formula & symmetry & system & expt. & functional & remark & result \\
\hline
AgCuAl6 & Fm-3m & neutral Cu-on-Al antisite, 32-atom cell, from the pure elements & - & r²SCAN & - & ΔEf -0.36 eV \\
Ag₅Sc₄Zr & P4/mmm & - & - & r2SCAN+D3(BJ)-ATM & - & atomic volume 19.7 Å3/atom \\
BiIn₂Sr & Pmmn & (100) face, 9.7 Å slab & - & HSE & - & N(E) within ~0.2 eV of EF 0.261 states/eV per atom \\
4H-GeC & P63mc & - & - & B1WC & - & calculated largest energy gap near the Fermi level 3.082 eV; calculated occupied-unoccupied gap 3.082 eV \\
LiInW₂O₈ (lithium indium tungstate) & C2/c & - & a = 9.581, b = 11.591, c = 4.957 Å (293 K, powder X-ray diffraction, on the paper's own axes) & r²SCAN & - & a-axis lattice constant 9.595 Å; length of lattice vector b 11.67 Å; c-axis lattice parameter 4.946 Å \\
CaGePt & P2₁3 & - & - & GGA-PBEsol & - & a-axis lattice constant 6.432 Å \\
CeGa₆Pd & P4/mmm & substitutional Li on the Ga site (Li_Ga) (next to 5 Ga), 1/24 substitution & - & r²SCAN & - & N(E) within ~0.4 eV of EF 0.587 states/eV per atom; near-EF spin polarization 48.84 %; highest spin moment of any atom 0.929 Bohr magnetons \\
Ba₃Se₃SrTe & Immm & - & - & r²SCAN & - & compression modulus 37 GPa \\
CIn₂Ni₆ & P4/mmm & - & - & MS1 & - & N(E) within ~0.4 eV of EF 0.643 states/eV per atom \\
Ge₃PbSe₂Sn₄Te₆ & Pm & - & - & GGA-PBEsol & - & mean Ge–neighbor distance (6 nearest neighbors) 2.991 Å; mean Pb–neighbor distance (6 nearest neighbors) 3.103 Å \\
MgHgS2 & - & (010) film, about 9 Å thick (on the ordered crystal's own axes) & - & PBEsol+U & - & EA 4.37 eV \\
beta-barium hexafluorozirconate & - & - & - & HSE & - & ΔHf -4.05 eV atom⁻¹ \\
Cl₄Cs₂Mg & I4/mmm & - & - & r²SCAN & - & compression modulus 21 GPa \\
Fe2TlS2 & I4/mmm & neutral S-on-Tl antisite, 25-atom cell, from the pure elements & - & r2SCAN+SOC & - & ΔEf 0.28 eV \\
ordered Zr₀.₅Ti₀.₅O₂ & Cm & - & Zr0.5Ti0.5O2 (orthorhombic, Pbcn): density = 5.15 g/cm³ (theoretical density from unit cell) & HSE & - & ρ_calc 4.236 g/cm^3; mean nearest-neighbour (NN) spacing 1.904 Å; a-axis lattice constant 12.69 Å; length of lattice vector b 3.857 Å; c-axis lattice parameter 6.795 Å; cell angle beta (conventional cell) 106.8 ° \\
9R-barium ruthenate & - & substitutional S on the O site (S_O) (site 2 of 2), 1/18 substitution & - & MS-B86bl & doubtful: it includes the strain energy of another functional's geometry & ΔE_sub 2.23 eV \\
MoTa₅ & P3̄m1 & (101̄0) face, 8.0 Å slab & - & r2SCAN+SOC & - & N(E) within ~0.2 eV of EF 1.230 states/eV per atom \\
IrSn2 & Fm-3m & Sb substituting for Sn, 1 in 16 & - & optB88-vdW & doubtful: it includes the strain energy of another functional's geometry & ΔE_sub 0.11 eV \\
Al₂NY₆ & Fm3̄m & (111) face, 5.5 Å slab & - & r2SCAN+SOC & - & N(E) within ~0.2 eV of EF 1.215 states/eV per atom \\
O₅Ti₄ & I4/m & - & - & HSE & - & N(E) within ~0.4 eV of EF 0.305 states/eV per atom \\
RhAu3Cu4 & C2/m & - & - & HSE & - & N(E) within ~0.2 eV of EF 0.240 states/eV per atom \\
zircon-type ZrSiO₄ & - & substitutional H on the O site (H_O), 1/24 substitution & undoped ZrSiO4 (I41/amd): band gap = 7.1 eV (estimate from synchrotron-excited luminescence spectra) & HSE & - & calculated largest energy gap near the Fermi level 4.878 eV; calculated occupied-unoccupied gap 1.169 eV; cell spin magnetic moment 1 Bohr magnetons; highest spin moment of any atom 0.230 Bohr magnetons \\
Au₂RuZr & P4/mmm & neutral interstitial N atom (Nᵢ), 32-site supercell, all Δμ = 0 relative to the elemental phases & - & r²SCAN & - & ΔEf 1.02 eV \\
InSe₂Y & R3̄m & - & - & r2SCANh & - & calculated electronic band gap 1.43 eV \\
Ag₃Al₄Ba₂Zn & P4̄m2 & neutral Al monovacancy (V_Al) (site 1 of 3), 30-site supercell, all Δμ = 0 relative to the elemental phases & - & GGA-PBEsol & - & ΔEf 1.04 eV \\
AlGaLaPd & R3m & (112̄0) face, 6.4 Å slab & - & HSE & - & workfunction 3.83 eV \\
Co₂Mo & P6₃/mmc & (101̄0) face, 8.0 Å slab & - & HSE & - & calculated electronic band gap 0.00 eV \\
Al₅Rh₄Ru & P4/mmm & (110) face, 8.4 Å slab & - & r²SCAN & - & surface energy per unit area 2.24 J m-2 \\
MnRh5In4 & P4/mmm & (101) surface, 12.4 Å film & - & GGA-PBEsol & - & net spin moment 0.44 μB/atom \\
Ti₂C (dititanium carbide) & I4₁/amd & substitutional Sb on the Ti site (Sb_Ti), 1/16 substitution & - & SevenNet-0 (machine-learned potential) & - & ΔE_sub 1.56 eV \\
Nb₂Si₂Ti & P4/mbm & - & - & GGA-PBEsol & - & atomic volume 15.3 Å3/atom \\
rock-salt yttrium phosphide & Fm3̄m & substitutional Te on the P site (Te_P), 1/16 substitution & - & r²SCAN & - & ΔE_sub 0.24 eV \\